Simulation summary

In the lab, MgB4 (Pnma) shows a formation enthalpy of -105.02 kJ/mol, or -0.21769 eV/atom (powder, 298.15 K, equilibrium pressure). At the vdW-DF-cx level, orthorhombic MgB4 (Pnma, No. 62) shows a formation enthalpy of -0.14 eV per atom.
Measurements on Pt2V (Immm) find a formation enthalpy of -111.6 kJ/mol (direct synthesis calorimetry at 1473 K). At the r2SCAN+D4 level, MoPt2-type Pt2V (Immm, No. 71) shows a formation enthalpy of -0.62 eV per atom.